NiMnF$_4$ (nickel manganese fluoride) (Pmc2$_1$, #26) | r2SCAN+U | mean atomic volume 12.6 Å^3/atom
La2MnFeO6 (R-3) | r2SCAN+U | mean atomic volume 11.9 Å^3/atom
Li$_4$Cr$_3$F$_{12}$ (lithium chromium fluoride) (Pnnn, #48) | r2SCAN+U | mean atomic volume 10.8 Å^3/atom
SrMo$_2$O$_7$ (strontium molybdenum oxide) (C2/c, #15) | r2SCAN | mean atomic volume 17.6 Å^3/atom
PH$_2$Cl (P2$_1$, #4) | r2SCAN+D4 | mean atomic volume 17.0 Å^3/atom
MgCaAsH (P3m1, #156) | PBE | mean atomic volume 19.7 Å^3/atom
KSiH3 (R3m) | r2SCAN | mean atomic volume 18.4 Å^3/atom; vs lab value: KSiH3 (Pnma): volume = 16.26 Å³/atom (diffraction)
TaCo$_2$B$_4$ (tantalum cobalt boride) (Immm, #71) | r2SCAN | mean atomic volume 8.3 Å^3/atom
Lu2CSe (P63/mmc) | r2SCAN+rVV10 | mean atomic volume 18.4 Å^3/atom
TlZr$_2$N MAX phase | r2SCAN | mean atomic volume 17.7 Å^3/atom
beta-NbH | r2SCAN | mean atomic volume 10.4 Å^3/atom
AlSrSiH (P3m1, #156) | r2SCANh | mean atomic volume 19.1 Å^3/atom
LiYS$_2$ (lithium yttrium sulfide) (Cm, #8) | r2SCAN | mean atomic volume 20.8 Å^3/atom
PaCl$_4$ (protactinium chloride) (I4$_1$/amd, #141) | r2SCAN+rVV10 | mean atomic volume 26.3 Å^3/atom; vs lab value: volume = 26.25 Å³/atom (diffraction)
MnCrO$_4$ (manganese chromium oxide) (P2/c, #13) | r2SCAN+U | mean atomic volume 9.3 Å^3/atom; vs lab value: MnCrO4 (Cmcm): volume = 12.84 Å³/atom (298 K, diffraction)
Na$_2$MnO$_3$ (sodium manganese oxide) (C2/m, #12) | r2SCAN | mean atomic volume 10.3 Å^3/atom
Be$_4$Al$_5$Mo$_3$O$_{16}$ (beryllium aluminum molybdenum oxide) (Pm, #6) | r2SCAN+U | mean atomic volume 9.2 Å^3/atom
V$_3$B$_2$O$_6$ (Pnnm, #58) | r2SCAN | mean atomic volume 9.8 Å^3/atom
double perovskite IrNiSm$_2$O$_6$ | HSE06 | mean atomic volume 11.8 Å^3/atom
ScCo$_2$RuB$_2$ (scandium cobalt ruthenium boride) (Cmmm, #65) | PBE | mean atomic volume 11.1 Å^3/atom
Nb$_9$Se (niobium selenide) (Cmcm, #63) | r2SCAN+rVV10 | mean atomic volume 17.8 Å^3/atom
BaSr$_2$Fe$_2$N$_4$ (barium strontium iron nitride) (Immm, #71) | r2SCAN | mean atomic volume 18.7 Å^3/atom
LuYAl2O6 (P21/m) | PBE | mean atomic volume 10.3 Å^3/atom
BeH$_3$BO$_4$ (P1, #1) | r2SCAN+rVV10 | mean atomic volume 6.8 Å^3/atom
Pd$_2$GaSi (palladium gallium silicide) (P6$_3$/mmc, #194) | r2SCAN | mean atomic volume 15.3 Å^3/atom
Ir$_2$PdB$_3$ (iridium palladium boride) (P6$_3$/mmc, #194) | r2SCAN | mean atomic volume 10.7 Å^3/atom
LuBiSe$_3$ (lutetium bismuth selenide) (P2$_1$/m, #11) | vdW-DF3-opt2 | mean atomic volume 27.9 Å^3/atom
perovskite MnRbF$_3$ (Pm$\bar{3}$m, #221) | HSE06 | mean atomic volume 15.4 Å^3/atom
Ti$_2$CF$_2$ (P$\bar{3}$m1, #164) | r2SCAN+rVV10 | mean atomic volume 11.1 Å^3/atom
TiNiGa (P-62m) | r2SCAN | mean atomic volume 13.6 Å^3/atom; vs lab value: volume = 14.08 Å³/atom (diffraction)
KSO$_3$F·H$_2$O (Cc, #9) | r2SCAN+rVV10 | mean atomic volume 12.9 Å^3/atom
SrSeO3 (P21/c) | PBE | mean atomic volume 17.2 Å^3/atom; vs lab value: SrSeO3 (P21/m): volume = 15.29 Å³/atom (295 K, diffraction)